Calculated properties

With LDA, we obtain for CuIrNiRu (#99) (at the lattice parameters of RuIrCuAl) a density of states within about 0.2 eV of the Fermi energy of 1.218 states/eV per atom and an average band velocity magnitude at E_F of 2.515 10⁵ m/s.
With SevenNet-0 (machine-learned potential), we obtain for AgCrS₂ (#160) (+0.75% uniaxial deformation along [11̄00]) a strain energy per atom of 0.202 meV per atom and a tension-positive uniaxial stress of 0.466 GPa.
With GGA-PBE, we obtain for AlIn₃P₄ (#215) an effective mass of electrons of 0.10 m_e.
With rSCAN, we obtain for N₂NbTa (#187) (remark: doubtful: it includes the strain energy of another functional's geometry) an E_f of -1.36 eV/atom.
Calculations on AlLa₂LuO₆ (#12) (-1.6% uniaxial deformation along [001]) with LDA yield a directionally averaged hole effective mass (harmonic mean) of 1.387 m_e, a strain energy per atom of 2.750 meV per atom and a tension-positive uniaxial stress of -4.302 GPa.
With PET-OMat-S (machine-learned potential), we obtain for Hf₃N₈Si₃ (#5) a wavenumber of the lowest-lying optical phonon at the Brillouin zone centre (negative if imaginary) of 51.07 1/cm.
In experiments on unstrained O2Sn (rutile, P42/mnm), the highest zone-centre phonon is 779.2 cm⁻¹ (powder, Raman). With MACE-MPA-0 (machine-learned potential), we obtain for rutile O₂Sn ((001) in-plane biaxial strain of +1.6%) (remark: without LO-TO splitting) a top zone-centre optical mode of 681 1/cm.
Experimentally, GeMgN2 (Pna21) has a band gap of 4.28 eV (film, optical transmittance). Calculations on GeMgN₂ (#156) with GW (G₀W₀@PBE) yield a theoretical minimum direct energy gap of 0.701 eV.